(001) Ge1 Hg1 K2 Te6 Zn2 surface (No. 15) | r2SCAN+rVV10 | specific surface energy 0.25 J m-2
YBi3Te6 (R-3m), temperature: 900, bands: hse06, carriers: holes, doping: 19 | r2SCAN's bands fitted to HSE06's (with spin-orbit coupling) | HSE06+SOC band gap of the bands used 0.51 eV
MgGeN2 (magnesium germanium nitride) (No. 122), temperature: 300 | r2SCAN meta-GGA | κL along c at room temperature (r2SCAN-BTE) 70.86 W/m·K | r2SCAN isotope effect P = (κ_pure − κ_nat)/κ_nat on the lattice thermal conductivity at room temperature 11.8 %
Be1 O3 Th1 (No. 221) | r2SCANh | cell volume per atom 9.6 Å³ per atom
Be3 Br2 I4 (No. 33) | HSE06+D3 | calculated Eg (direct) 5.21 eV | mass density 4.22 g cm⁻³
ordered Ge0.75Si0.25 (No. 156) | r2SCAN meta-GGA | magnetic moment 0.00 Bohr magnetons per atom
Lu1 S2 (No. 129) | r2SCAN, from the optical spectrum | free-carrier plasma energy 5.69 eV
chalcopyrite CuGaTe2 (I-42d) | HSE06 hybrid DFT | calculated bandgap 1.33 eV [measured: band gap 1.24 eV (chalcopyrite)]
B12 Cr2 Nd3 W1 (No. 65) | r2SCAN meta-GGA | cell volume per atom 10.8 Å³ per atom
PtSn2O6 (P42/mnm), temperature: 300 | Boltzmann equation in PET-MAD, on a structure that the potential relaxed and DFT didn't | κC/(κP + κC) at room temperature (phonon BTE, ML potential) 1.59 % | 4-phonon scattering normalised by total scattering for heat-transporting modes at room temperature (phonon Boltzmann equation, MLFF) 10.9 % | phonon mean free path at 50% cumulative lattice thermal conductivity at room temperature (BTE, machine-learning potential) 62.6 nm | 300 K lattice thermal conductivity (LTC) along a from the Peierls–Boltzmann equation using a machine-learned potential 22.34 W/m·K | lattice thermal conductivity along the b axis at room temperature from the Boltzmann transport equation with a machine-learning potential 22.34 W/m·K | c-axis lattice thermal conductivity at room temperature from the Boltzmann transport equation with a machine-learned potential 29.80 W/m·K
Na2ZnSnO4 (I-4) | r2SCAN+rVV10 | mass density 4.45 g cm⁻³ | energy relative to competing phases 150 meV/atom | crystal binding energy relative to isolated atoms 4.10 eV atom⁻¹
Sc7B8O3 (P-3m1), (01-16) surface | r2SCAN meta-GGA | specific surface energy 1.93 J m-2
LiNb3O8 (lithium triniobate) (No. 14) | Boltzmann equation in r2SCAN | ratio of coherence conductivity κc to total lattice thermal conductivity κL at room temperature (BTE with the r2SCAN functional) 25.42 % | κph anisotropy ratio (max/min, 300 K, r2SCAN-BTE) 1.61 | minimum principal component of κph(300 K) from the BTE at the r²SCAN level 2.13 W/m·K | average relative linewidth ⟨Γ/ω⟩ at room temperature from the r2SCAN phonon Boltzmann equation 3.53 % | directionally averaged lattice contribution to the thermal conductivity at room temperature (DFT, r2SCAN) 2.69 W/m·K
(001) Al11 B1 Ge4 Mg4 N20 surface (No. 1) | r2SCAN meta-GGA | specific surface energy 1.91 J m-2
Ga2S3 (gallium sesquisulfide) (No. 166) | HSE06 with spin-orbit coupling where it matters, at 300 K | hole density-of-states effective mass (HSE06) 4.35 m_0 | HSE06 electron DOS mass 0.59 m_0
Al1 As3 Hf1 O12 Tl2 (No. 198) | HSE06 hybrid DFT | calculated Eg (direct) 5.34 eV
C3 Hf1 Ta4 (No. 166) | r2SCAN meta-GGA | ΔEf -0.79 eV atom⁻¹
La2 Li1 Mg3 (No. 166) | linear response in r2SCAN | electron-phonon mass enhancement parameter λ at the r2SCAN level 0.73
brannerite-type magnesium metavanadate | r2SCAN meta-GGA | ΔEf -2.68 eV atom⁻¹ [measured: formation enthalpy -2200 kJ/mol (298 K, Kubaschewski's thermochemical tables)]
YBi (yttrium bismuthide) (No. 187) | Boltzmann transport with scattering in proportion to the density of states (r2SCAN's bands fitted to HSE06's, with spin-orbit coupling) | undoped Seebeck coefficient at 600 K (scattering rate proportional to the DOS) 40 μV K⁻¹ | Seebeck coefficient at 600 K and an electron concentration of 10²⁰ cm⁻³ with a scattering rate proportional to the density of states 28 μV K⁻¹ | p-type Seebeck coefficient S (10²⁰ cm⁻³, 600 K, DOS-proportional scattering) 39 μV K⁻¹
BaThP2 (R-3m) | r2SCAN meta-GGA | ΔEf -1.59 eV atom⁻¹
Rb4ZnP2 (R-3m) | G0W0@r2SCAN, with spin-orbit coupling where it matters, averaged at 300 K, over all directions | average electron effective mass (G0W0) 0.30 m_0
VMo4GeB2 (I4/mcm) | r2SCAN meta-GGA | cell volume per atom 12.5 Å³ per atom
Ca4 N3 Y1 (No. 166) | r2SCAN meta-GGA | mass density 2.83 g cm⁻³ | energy relative to competing phases 9 meV/atom | crystal binding energy relative to isolated atoms 4.51 eV atom⁻¹ | electronic density of states at the Fermi level N(EF) 0.19 per eV per atom
Cu1 Na2 O2 (No. 71), temperature: 300 | Boltzmann equation in r2SCAN+U | r2SCAN+U average phonon linewidth-to-frequency ratio at room temperature 2.4 % | relative contribution of phonon coherences to the lattice thermal conductivity at room temperature (BTE, r2SCAN+U) 1.70 %
ordered KHg0.5Cd0.5Sb (No. 187) | r2SCAN+rVV10 | G 17 GPa | Young's modulus 42 GPa
zinc blende gallium(III) phosphide (No. 216) | HSE06 hybrid DFT | calculated Eg (direct) 2.72 eV | mass density 4.09 g cm⁻³ [measured: smallest direct gap 2.78 eV (zincblende, 300 K), density 4.13 g/cm³ (zincblende, 300 K)]
Ag1 Al1 Te3 (No. 62) | r2SCAN meta-GGA | magnetic moment 0.00 Bohr magnetons per atom
Ni1 O4 Sm1 Sr1 (No. 107) | r2SCAN meta-GGA | mass density 6.93 g cm⁻³ | electronic density of states at the Fermi level N(EF) 0.079 per eV per atom
Ge1 O6 Ti2 (No. 60), temperature: 300 | HSE06 hybrid DFT | κL,c (300 K, BTE, HSE06) 8.24 W/m·K
(110) Ga1 Mg2 N4 Sb1 surface (No. 82) | r2SCAN meta-GGA (remark: may be polar) | specific surface energy 1.97 J m-2
C3 Fe2 U2 (No. 12) | r2SCAN meta-GGA | bandwidth of hyperbolic dispersion 0.00 eV | chroma in the L*a*b* color space 7 | CIE 1976 lightness (L*) 78 | a* (+ red, − green) 0.00 | colour coordinate b* 7 | total solar absorptance of a smooth, flat surface 42 %